Computed values

Crystal	Symmetry	Method	Remark	Result	measured
RuO(NO3)2	P2_1/c, No. 14	r²SCAN+rVV10	-	formation enthalpy -0.52 eV/atom	-
SmN	Fm-3m, No. 225	DFT (r2SCAN)	-	formation enthalpy -1.73 eV/atom	formation enthalpy -330 kJ/mol, or -1.71 eV/atom (rock salt)
ZnFe2Te4	I-4	r²SCAN+rVV10	-	volume 29.0 Å3/atom	-
MgV3O9	C2/c, No. 15	DFT (r2SCAN)	the magnetic order is undecided	maximum magnetic moment on an individual atom 0.32 Bohr magnetons; magnetisation μ_0M 0.06 T; magnetic energy difference ΔE = E_other − E_FM (lowest-energy other order) 2 meV per magnetic atom	-
Ti2VO6	P42/mnm	hybrid DFT (HSE06)	-	calculated band gap 2.75 eV	-
anti-Th3P4-type La4Sb3	-	r²SCAN+rVV10	-	volume 32.4 Å3/atom	volume 32.08 Å³/atom (diffraction)
Zn3BN3	P6_3/m, No. 176	DFT (r2SCAN)	-	mass per unit volume 4.98 g/cm³; formation energy ΔE_cp relative to the most competing phases 39 meV per atom; E_coh per atom 3.94 eV/atom	-
RuAl2Sn4	I4/mmm, No. 139	DFT (r2SCAN)	-	net spin moment 0.00 μB per atom	-
TiGeMoO6	Pc, No. 7	r²SCAN+U	-	volume 10.4 Å3/atom	-
K3RhO2	Pnma	DFT (r2SCAN)	-	mass per unit volume 3.14 g/cm³; formation energy ΔE_cp relative to the most competing phases -14 meV per atom; E_coh per atom 3.38 eV/atom	-
BaPdO2	Pnma, No. 62	DFT (r2SCAN)	-	mass per unit volume 6.08 g/cm³; formation energy ΔE_cp relative to the most competing phases -16 meV per atom; E_coh per atom 4.77 eV/atom	-
Ga2O3	Fddd	DFT (r2SCAN)	-	formation enthalpy -1.94 eV/atom	Ga2O3 (C2/m): formation enthalpy -1079 kJ/mol
Sn2C	P3m1, No. 156	DFT (r2SCAN)	-	formation enthalpy 0.05 eV/atom	-
MgMnNi2	Fm-3m, No. 225	DFT (r2SCAN)	-	maximum magnetic moment on an individual atom 3.70 Bohr magnetons; magnetisation μ_0M 1.13 T; modulus of the electron spin polarization P(E_F) 67 %; magnetic energy difference ΔE = E_other − E_FM (lowest-energy other order) 94 meV per magnetic atom	-
ZrGe2N4	Pm	DFT (r2SCAN)	-	net spin moment 0.00 μB per atom	-
CuGe3	P6_3/mmc, No. 194	DFT (r2SCAN)	-	net spin moment 0.00 μB per atom	-